First-principles data

* delta-tungsten mononitride: DFT (PBEsol) mean density of states in a window of roughly ±0.2 eV centred on E_F 0.501 states/eV per atom, mean magnitude of the group velocity on the Fermi surface 7.222 10⁵ m/s
* PtNiSi in I-4m2, (100) surface, 7.8 Å film: DFT (PBEsol) mean density of states in a window of roughly ±0.2 eV centred on E_F 0.516 states/eV per atom
* tetragonal NbSiAs in P4/nmm, (100) slab, 5.2 Å film: DFT (PBEsol) mean density of states in a window of roughly ±0.2 eV centred on E_F 0.821 states/eV per atom
* cubic Ta (tantalum metal) in Im-3m: rSCAN mean density of states in a window of roughly ±0.2 eV centred on E_F 1.282 states/eV per atom, mean magnitude of the group velocity on the Fermi surface 6.058 10⁵ m/s
* monoclinic ordered Hf0.5Zr0.5N in C2/m: DFT (PBEsol) mean density of states in a window of roughly ±0.2 eV centred on E_F 0.301 states/eV per atom
* orthorhombic W3GeSi5 in Fmm2, (100) slab, 4.6 Å film: r2SCAN+SOC mean density of states in a window of roughly ±0.2 eV centred on E_F 0.663 states/eV per atom
* orthorhombic Ba3Al2Si2 in Immm, (010) slab, 10.0 Å film: DFT (PBEsol) mean density of states in a window of roughly ±0.2 eV centred on E_F 0.704 states/eV per atom
* cubic NbC (niobium(IV) carbide) in F-43m, (110) slab, 6.8 Å film: rev-vdW-DF2 mean density of states in a window of roughly ±0.2 eV centred on E_F 0.330 states/eV per atom
* CsCl-type ruthenium monosilicide in Pm-3m, (110) slab, 12.4 Å film: DFT (PBEsol) mean density of states in a window of roughly ±0.2 eV centred on E_F 0.313 states/eV per atom
* hcp cobalt metal: RPBE mean density of states in a window of roughly ±0.2 eV centred on E_F 0.841 states/eV per atom, spin polarization around the Fermi energy -64.32 %, max. atomic spin moment m_s 1.615 μ_B; vs expt.: ordered moment 1.71 μB (powder, for Co)
* hexagonal MnNbC2 in P63/mmc: DFT (r2SCAN) mean density of states in a window of roughly ±0.2 eV centred on E_F 0.393 states/eV per atom
* B1 lutetium monosulfide, (110) slab, 7.5 Å film: DFT (PBEsol) mean density of states in a window of roughly ±0.2 eV centred on E_F 0.444 states/eV per atom
* tetragonal Mo3B2 in P4/mbm, (100) slab, 6.0 Å film: DFT (r2SCAN) mean density of states in a window of roughly ±0.2 eV centred on E_F 0.434 states/eV per atom
* monoclinic Ni2Cu3 in C2/m, (001) slab, 4.0 Å film: DFT (PBEsol) (remark: doubtful) mean density of states in a window of roughly ±0.2 eV centred on E_F 1.550 states/eV per atom
* Zr2Ni2In in P4/mbm, (100) surface, 7.2 Å film: DFT (PBE) mean density of states in a window of roughly ±0.2 eV centred on E_F 1.025 states/eV per atom
* cubic CdO (cadmium(II) oxide) in Fm-3m, (001) slab, 14.1 Å film: optB86b-vdW mean density of states in a window of roughly ±0.2 eV centred on E_F 0.203 states/eV per atom